Simulation summary

compound & symmetry & case & functional & remark & result & lab value \\
\hline
hexagonal MnCo & P-6m2 & - & SCAN & - & density of states within about 0.2 eV of the Fermi level 1.273 states/eV per atom; mean Fermi velocity 3.203 10⁵ m/s & - \\
tetragonal NbGe$_2$ & I4/mmm & - & PET-MAD-S 1.6 (machine-learned potential) & without LO-TO splitting & highest zone-center phonon 208 cm⁻¹ & - \\
monoclinic ScAlO$_3$ & Cm & - & vdW-DF2 & - & volume 11.4 Å³ per atom & ScAlO3 (Pnma): volume 9.30 Å³/atom (293 K, diffraction) \\
Sb2Te3 & R-3m & - & PET-MAD-S 1.6+D3(BJ) (machine-learned potential) & - & shear modulus (Hill average) 18.00 GPa; Young's modulus (Hill average) 44.83 GPa; elastic constant C11 60.89 GPa; elastic constant C12 16.70 GPa; elastic constant C13 18.68 GPa; elastic constant C33 38.84 GPa & shear modulus 18 GPa (polycrystal, 300 K, resonant ultrasound), Young's modulus 45 GPa (polycrystal, 300 K, resonant ultrasound) \\
wurtzite AlN & P63mc & at 3 GPa & PBEsol & - & calculated band gap 4.09 eV & AlN (adamantine, P63mc) at ambient pressure: band gap 6.2 eV (300 K) \\
PdNi2Si3 & P4mm & -1% uniaxial strain along [100] & LDA & - & density of states within about 0.4 eV of the Fermi level 0.277 states/eV per atom; energy relative to the unstrained cell -0.006 meV/atom; uniaxial stress, positive in tension -0.207 GPa & - \\
Ca5Si3 & I4/mcm & on the lattice of La5Si3 & r2SCAN & - & density of states within about 0.4 eV of the Fermi level 0.332 states/eV per atom & - \\
orthorhombic TaIrO$_4$ & Pmmm & - & PBEsol & - & density of states within about 0.4 eV of the Fermi level 0.372 states/eV per atom & - \\
trigonal CoCu$_3$Al$_6$ & P3m1 & - & PBE & - & volume 14.6 Å³ per atom & - \\
rhombohedral AgSbTi$_2$O$_6$ & R3 & -2.25% biaxial strain parallel to (0001), zero out-of-plane strain & PBE & - & mean distance to the nearest neighbour 1.974 Å; shortest distance from O to its first shell of neighbours 1.853 Å; longest distance from O to its first shell of neighbours 2.105 Å & - \\
rhombohedral TiTa$_3$NbC$_5$ & R3m & - & SevenNet-l3i5 (machine-learned potential) & - & formation energy -0.68 eV per atom & - \\
InGaAlN3 & P3m1 & - & LDA & - & calculated smallest direct gap 0.837 eV & - \\